Crystal  Space group  Method  Calculated least direct gap [eV]  Calculated band gap with spin-orbit coupling [eV]  lab value
triclinic Li$_{2}$W$_{2}$O$_{7}$  P-1  HSE06 hybrid DFT  5.17  5.08  band gap = 4.03 eV (powder, UV-Vis diffuse reflectance), optical gap = 4.03 eV (powder, absorption onset in UV-Vis diffuse reflectance)